Formula; Symmetry; System; Theory; Remark; Result; observed
β-tin elemental silicon; -; -; r2SCAN; -; volume 15 Å³/atom; Si (Fd-3m): volume = 20.02 Å³/atom (diffraction)
triiron carbide; Pnma; +1.5% biaxial strain in the (100) plane; PBEsol; doubtful; strain normal to the (100) plane -1.119 %; -
tantalum(V) oxide; Pmmn; -; PBEsol0; -; calculated smallest direct gap 4.788 eV; Ta2O5 (Amm2): band gap = 4.0 eV (powder, diffuse reflectance)
YbSi; Cmcm; +3% biaxial strain in the (100) plane, other dimensions held; PET-OMat-S (machine-learned potential); -; "energy relative to the unstrained cell 24.52 meV/atom; mean in-plane stress, positive in tension 5.916 GPa"; -
TiPtIr2Si4; Pm; at 10 GPa; revPBE; -; density of states within about 0.2 eV of the Fermi level 0.450 states/eV per atom; -
lanthanum monoarsenide; P63/mmc; started as NiAs type; SevenNet-0 (machine-learned potential); -; bulk modulus 59 GPa; LaAs (Fm-3m): bulk modulus = 92 GPa
Sn2Cd2P2IBr; -; sheet, on the lattice of Sn2Ge2P2IBr; LDA; doubtful; work function 5.0 eV; -
Cr2MnSb3; P-3m1; -; SevenNet-0 (machine-learned potential); -; "elastic constant C44 58.21 GPa; Poisson's ratio (Hill average) 0.303; longitudinal speed of sound in a polycrystal 4.128 km/s; transverse speed of sound in a polycrystal 2.193 km/s; elastic Debye temperature 267.1 K"; -
ZnGeBr6; -; ultrathin sheet; LDA; -; lowest optical phonon at the zone centre (negative if imaginary) 56.74 cm⁻¹; -
MgZrTa2O8; Cm; on the lattice of CdZrTa2O8; HSE06@PBE; -; calculated band gap 5.4 eV; -
ZrVS4; P-6m2; +0.5% biaxial strain in the (0001) plane; LDA; -; magnetic moment 0.1 μB/atom; -
InAlO3; R3m; -; PBE; -; "lattice constant a 3.276 Å; lattice constant c 18.15 Å; density 5.603 g/cm³; mean distance to the nearest neighbour 1.957 Å; shortest distance from Al to its first shell of neighbours 1.892 Å; longest distance from Al to its first shell of neighbours 1.912 Å"; -